First-principles data

At the SCAN level, intermetallic SrMgPt₂Sn (#119) shows a density of states within about 0.2 eV of the Fermi energy of 0.433 states/eV per atom.
According to DFT-r2SCAN, Ge₁₃C (#119) (under biaxial strain of +2% in the (001) plane) (remark: without LO-TO splitting) has a top zone-centre optical mode of 441 1/cm.
At the HSE12s level, intermetallic VPt (#123) (under biaxial strain of +3% in the (100) plane) shows a V/N of 14.5 Å³/atom. Measurements on unstrained VPt (P4/mmm) find a volume of 14.08 Å³/atom (diffraction).
At the LAK level, WMoSiGe₃ (#38) shows a calculated bandgap energy of 0.00 eV.
At the DFT-HSE06 level, brookite titania shows a calculated lowest direct bandgap of 3.876 eV. As measured, it has a band gap of 3.2 eV (brookite).
According to DFT (LDA), the tin cadmium telluride SnCdTe₂ (#156) has a V/N of 33.9 Å³/atom.
According to MACE-MPA-0+D3(BJ) (machine-learned potential), the silver manganese indium telluride AgMn₂InTe₄ (#121) (under biaxial strain of +0.75% in the (001) plane) has an E_strain of 0.340 meV per atom and an average in-plane stress (tensile positive) of 0.221 GPa.
At the PET-OMat-S (machine-learned potential) level, ordered InP₀.₄As₀.₆ (#119) shows a K0 of 52 GPa.
At the HISS+SOC level, W2Nb (Cmcm) (-2.4% biaxial strain in the (100) plane) shows a calculated bandgap energy of 0.00 eV.
According to DFT-HSE06, the magnesium beryllium zinc telluride MgBeZn₂Te₄ (#160) (under biaxial strain of -2.4% in the (10-10) plane) has a calculated bandgap energy of 2.60 eV.
At the DFT-PBEsol level, intermetallic AlTlBi₂ (#122) shows a density of states within about 0.2 eV of the Fermi energy of 0.112 states/eV per atom.
According to DFT-r2SCAN, intermetallic LaTiPt₂Zn (#119) (under biaxial strain of +1.5% in the (100) plane) has a lowest optical-branch frequency at the BZ center (negative for an imaginary mode) of 74.18 1/cm.
According to GFN1-xTB (tight binding), Sn₄PbGeSi₂ (#82) has a Hill shear modulus of 17.37 GPa, a Young's modulus (Voigt–Reuss–Hill average) of 47.62 GPa, a frequency of the highest optical mode at Γ in the computed cell of 350.9 1/cm, a Hill-averaged Poisson ratio of 0.371, a longitudinal wave speed cL in a polycrystal of 3.886 km s⁻¹ and a S-wave velocity of the polycrystalline material of 1.762 km s⁻¹.
At the DFT-PBEsol level, the strontium titanium antimonide SrTiSb (#139) (at the lattice parameters of SrScSb) shows a density of states within about 0.2 eV of the Fermi energy of 1.080 states/eV per atom, a near-EF spin polarization of 17.78 % and a largest local magnetic moment (spin contribution) of 1.233 Bohr magnetons.
At the vdW-DF2 level, Ti₄ZnC₂Sb (#187) shows a calculated bandgap energy of 0.00 eV.
At the PET-OMat-S (machine-learned potential) level, L12 TiCo3 (Pm-3m) shows a lowest optical-branch frequency at the BZ center (negative for an imaginary mode) of 190.6 1/cm.
At the DFT-PBEsol level, A15 trivanadium silicide (#223) (under uniaxial strain of -1% in the [110] direction) shows a lowest optical-branch frequency at the BZ center (negative for an imaginary mode) of 119.0 1/cm.
At the r²SCAN+SOC level, LaThN2I (P21/m) (at 2 GPa) shows a V/N of 25.1 Å³/atom.
At the DFT-PBEsol level, ZrCuIn2 (P4/mmm) shows a density of states within about 0.2 eV of the Fermi energy of 0.367 states/eV per atom, a mean Fermi speed of 5.862 10⁵ m/s, a Hill shear modulus of 58.74 GPa, a Young's modulus (Voigt–Reuss–Hill average) of 148.6 GPa, an elastic constant C11 of 166.7 GPa and an elastic constant C12 of 72.51 GPa.
According to SOGGA, intermetallic ZrCu₂Zn (#225) has a V/N of 14.3 Å³/atom. When ZrCu2Zn (Fm-3m) is measured, the volume is 14.75 Å³/atom (diffraction).
At the SevenNet-l3i5 (machine-learned potential) level, the strontium calcium titanium nitride SrCaTi₂N₄ (#99) (remark: without LO-TO splitting) shows a top zone-centre optical mode of 798 1/cm.
At the DFT-HSE06 level, ZnCd₅S₄Se₂ (#8) shows a calculated lowest direct bandgap of 1.943 eV.
According to DFT-HSE06, MnGa₂S₃O (#1) has a density of 3.640 g/cc, an average distance from each atom to its closest neighbor of 2.069 Å, a unit-cell edge length a of 5.241 Å, a length of lattice vector b of 5.457 Å, a c of 6.087 Å and an average distance from S to its 3 nearest neighbors of 2.342 Å.
According to rev-vdW-DF2, Re₄S₄Te₃Se (#160) has a density of states within about 0.4 eV of the Fermi energy of 0.133 states/eV per atom.